C9H4Cl3IO (P-1): theory against experiment

Volume. Measurements give 15.76 Å³/atom (296 K, diffraction). Calculations give 14.72 Å³/atom with r2SCAN+rVV10, 14.74 Å³/atom with rVV10, 15.17 Å³/atom with r2SCAN+D3(BJ)-ATM and 15 Å³/atom with r2SCAN+D3(BJ).